Cd₂Zn₂Hg₂S₃Se₃ (#1), P1 atomic arrangement with 50% mixed pairs by r²SCAN -> density 5.999 g/cm3, average nearest-neighbor distance 2.468 Å, unit cell dimension a 8.255 Å, b 8.328 Å, unit cell dimension c 9.261 Å
SrNbAsO₂ (#123) by r²SCAN -> density 5.495 g/cm3, average nearest-neighbor distance 2.326 Å, unit cell dimension a 4.097 Å, unit cell dimension c 5.175 Å, mean distance d_avg of the 2 nearest atoms from the As site 2.587 Å
PbSn2Se3 (Immm) by r²SCAN -> density 6.745 g/cm3, average nearest-neighbor distance 3.008 Å, unit cell dimension a 4.289 Å, b 6.072 Å, unit cell dimension c 12.88 Å, mean distance d_avg of the 6 nearest atoms from the Se site 3.036 Å
Yb₄SiSe₃ (#47) by r²SCAN -> density 8.034 g/cm3, average nearest-neighbor distance 2.895 Å
LuGe₃O₆H₃ (#160) by r²SCAN -> density 4.338 g/cm3, average nearest-neighbor distance 1.410 Å, unit cell dimension a 11.64 Å, unit cell dimension c 4.812 Å, mean distance d_avg of the 6 nearest atoms from the Lu site 2.244 Å
SbGaNAs (#25) by r²SCAN -> density 5.753 g/cm3, average nearest-neighbor distance 2.197 Å, unit cell dimension a 3.264 Å, b 3.791 Å, unit cell dimension c 19.63 Å, mean distance d_avg of the 2 nearest atoms from the Sb site 2.222 Å
Ta₇Ni (#229), biaxial ε∥ = +0.75%, (110) plane by r²SCAN -> density 16.01 g/cm3, average nearest-neighbor distance 2.800 Å, distance from tantalum to the closest atom in its first coordination shell 2.800 Å, largest Ta–ligand distance in the first coordination shell 2.831 Å, lattice strain Δd/d0 of the (110) planes -0.942 %
full-Heusler MnCo₂Ge, biaxial ε∥ = +3%, (001) plane by GGA-PBEsol -> density 8.792 g/cm3, average nearest-neighbor distance 2.471 Å, distance from germanium to the closest atom in its first coordination shell 2.471 Å, largest Ge–ligand distance in the first coordination shell 2.471 Å, lattice strain Δd/d0 of the (001) planes -3.245 %
Ba2Pt2Au2BiAsP2 (P4mm) by r²SCAN -> density 10.44 g/cm3, average nearest-neighbor distance 2.755 Å, unit cell dimension a 4.568 Å, unit cell dimension c 10.71 Å, mean distance d_avg of the 4 nearest atoms from the P site 2.463 Å
Rh4Zn3As (I4/mmm) by r²SCAN -> density 10.55 g/cm3, average nearest-neighbor distance 2.571 Å, unit cell dimension a 4.234 Å, unit cell dimension c 11.98 Å, mean distance d_avg of the 8 nearest atoms from the As site 2.564 Å
RbKLiSb (#187) by r²SCAN -> density 2.892 g/cm3, average nearest-neighbor distance 3.351 Å, unit cell dimension a 5.338 Å, unit cell dimension c 11.78 Å, mean distance d_avg of the 3 nearest atoms from the Li site 3.082 Å
CdHg₂Zn₂Te₅ (#160) by r²SCAN -> density 6.528 g/cm3, average nearest-neighbor distance 2.739 Å, unit cell dimension a 4.503 Å, unit cell dimension c 55.74 Å, mean distance d_avg of the 4 nearest atoms from the Te site 2.769 Å
YMg₂La (#225) by GGA-PBEsol -> density 4.072 g/cm3, average nearest-neighbor distance 3.320 Å, unit cell dimension a 7.668 Å, mean distance d_avg of the 8 nearest atoms from the Y site 3.320 Å
Mg₆Ni₈ZnCd (#65) by r²SCAN -> density 6.108 g/cm3, average nearest-neighbor distance 2.553 Å, unit cell dimension a 5.790 Å, b 12.91 Å, unit cell dimension c 5.769 Å, mean distance d_avg of the 12 nearest atoms from the Ni site 2.701 Å
Cu2HgGeTe4 (Aem2) by r²SCAN -> density 6.528 g/cm3, average nearest-neighbor distance 2.589 Å, unit cell dimension a 8.663 Å, b 8.787 Å, unit cell dimension c 12.17 Å [experiment: Cu2HgGeTe4 (tetragonal, I-42m): density 6.743 g/cm³ (calculated from X-ray cell)]
CdNi₂ (#62) by r²SCAN -> density 9.612 g/cm3, average nearest-neighbor distance 2.526 Å, unit cell dimension a 5.300 Å, b 3.818 Å, unit cell dimension c 7.848 Å, mean distance d_avg of the 12 nearest atoms from the Cd site 2.676 Å
Cd₂NiC₁₀N₄O₈H₁₄Cl₄ (#2) by HSE -> density 2.248 g/cm3, average nearest-neighbor distance 1.311 Å, unit cell dimension a 6.651 Å, b 8.248 Å, unit cell dimension c 10.60 Å, mean distance d_avg of the 4 nearest atoms from the Ni site 2.062 Å
Ba₈Cu₃Au₃Zn₂ (#42), Fmm2 atomic arrangement with 25% mixed pairs by r²SCAN -> density 6.140 g/cm3, average nearest-neighbor distance 2.999 Å, unit cell dimension a 9.292 Å, b 9.305 Å, unit cell dimension c 25.16 Å
OsN₃O₃Br (#186) by HSE06+D3 -> density 3.789 g/cm3, average nearest-neighbor distance 1.407 Å, unit cell dimension a 7.574 Å, unit cell dimension c 6.355 Å, mean distance d_avg of the 3 nearest atoms from the Os site 1.795 Å
zirconium germanate (ZrGeO₄) (#141) by GGA-PBEsol -> density 5.373 g/cm3, average nearest-neighbor distance 1.814 Å, unit cell dimension a 6.707 Å, unit cell dimension c 6.262 Å, mean distance d_avg of the 8 nearest atoms from the Zr site 2.206 Å [experiment: a = 6.694, c = 6.265 Å (powder, X-ray diffraction)]
Sc₄ZrN (#15) by r²SCAN -> density 3.901 g/cm3, average nearest-neighbor distance 2.384 Å, unit cell dimension a 14.55 Å, b 5.691 Å, unit cell dimension c 6.100 Å, β angle of the conventional unit cell 106.0 degrees
Na3CrO4 (I-42m) by GGA-PBEsol -> density 2.811 g/cm3, average nearest-neighbor distance 1.964 Å, unit cell dimension a 5.797 Å, unit cell dimension c 6.503 Å, mean distance d_avg of the 4 nearest atoms from the Na site 2.396 Å
CaRuIn (Pnma) by r²SCAN -> density 6.466 g/cm3, average nearest-neighbor distance 2.831 Å, unit cell dimension a 7.360 Å, b 4.387 Å, mean distance d_avg of the 9 nearest atoms from the Ru site 2.951 Å
MnFe (#221) by GGA-PBEsol -> density 8.620 g/cm3, average nearest-neighbor distance 2.402 Å, unit cell dimension a 2.774 Å, shortest Fe–X distance (X any atom) 2.402 Å
TiMoSe₄ (#10) by rev-vdW-DF2 -> density 6.158 g/cm3, average nearest-neighbor distance 2.548 Å, unit cell dimension a 5.894 Å, b 3.410 Å, unit cell dimension c 6.168 Å, β angle of the conventional unit cell 90.18 degrees
Pb2Sn4ZnCdTe8 (Fmmm) by r²SCAN -> density 6.922 g/cm3, average nearest-neighbor distance 3.054 Å, unit cell dimension a 8.867 Å, b 12.71 Å, unit cell dimension c 17.78 Å, mean distance d_avg of the 6 nearest atoms from the Zn site 3.003 Å
FeCd₂SeTe₂ (#12) by GGA-PBEsol -> density 7.196 g/cm3
Nb₃Ni₂ (#194) by r²SCAN -> density 7.995 g/cm3, average nearest-neighbor distance 2.486 Å, unit cell dimension a 3.801 Å, unit cell dimension c 13.15 Å, mean distance d_avg of the 8 nearest atoms from the Ni site 2.553 Å
ScAgNiGa (#216) by r²SCAN -> density 7.508 g/cm3, average nearest-neighbor distance 2.723 Å, unit cell dimension a 6.289 Å, shortest Ag–X distance (X any atom) 2.723 Å
MnLi₃Zn₄ (#123) by GGA-PBEsol -> density 5.054 g/cm3, average nearest-neighbor distance 2.658 Å, unit cell dimension a 2.707 Å, unit cell dimension c 15.13 Å, mean distance d_avg of the 12 nearest atoms from the Li site 2.722 Å
SnCd₄S₃Se₂ (#12) by r²SCAN -> density 6.154 g/cm3, average nearest-neighbor distance 2.756 Å, unit cell dimension a 13.17 Å, b 3.976 Å, unit cell dimension c 9.718 Å, β angle of the conventional unit cell 119.3 degrees
LiAg3HfTe4 (P-43m) by GGA-PBEsol -> density 6.500 g/cm3, average nearest-neighbor distance 2.753 Å, unit cell dimension a 6.386 Å, mean distance d_avg of the 4 nearest atoms from the Li site 2.787 Å